Simulation summary

Ca3Al2Si3O12 (Ia-3d)
functional: r²SCAN
V/N: 10.4 Å³/atom
measured: volume 10.37 Å³/atom (100 K, diffraction)

TlAgCd2Se2S2 (Fmm2)
functional: an optimally tuned hybrid (PBE-based)
short-range HFX fraction α$_{SR}$ (tuned): 28.6 %
Wannier function spread (tuning orbital): 6.66 Å²

BeV2O4 (P21/c), (11-2) surface
functional: r2SCAN+U
surface energy σ: 1.64 J m⁻²

lithium gallate (Pnma, orthorhombic), (001) face
functional: r2SCAN+rVV10
surface energy σ: 0.58 J m⁻²

Li$_{12}$Cu$_{10}$Te$_{11}$ (C2, monoclinic)
functional: DD-r2SCANH with spin-orbit coupling
calculated E$_{g}$: 2.00 eV

PtIn (P63/mmc), (10-10) surface
functional: r²SCAN
work function: 4.09 eV

RePt (P6$_{3}$/mmc, hexagonal)
functional: r²SCAN
mass density: 21.34 g/cm3
ΔE vs. competing phases: 225 meV atom⁻¹
atomisation energy per atom: 6.59 eV atom⁻¹
density of states at the Fermi level: 0.65 per eV per atom

CsK2Sb (Fm-3m)
functional: HSE06+D3
calculated smallest direct band-gap energy E$_{g}$,dir: 2.08 eV
calculated band gap with SOC: 1.85 eV
mass density: 3.77 g/cm3
ΔE vs. competing phases: -38 meV atom⁻¹
measured: band gap 1.0 eV

SrPdC$_{4}$ (P6/mmm, hexagonal)
functional: r²SCAN
mass density: 4.35 g/cm3
ΔE vs. competing phases: 39 meV atom⁻¹
atomisation energy per atom: 6.24 eV atom⁻¹
density of states at the Fermi level: 0.29 per eV per atom

Li$_{4}$RhH$_{5}$ (I4/m, tetragonal), (110) face
functional: r²SCAN
surface energy σ: 0.61 J m⁻²

aluminum phosphide (P6$_{3}$, hexagonal)
functional: a fit to the RPA's screening (on r2SCAN's bands)
screening parameter μ: 1.19 Å⁻¹

CuMn$_{2}$AlO$_{6}$ (C2/c, monoclinic)
functional: r2SCAN+U
heat of formation: -2.01 eV atom⁻¹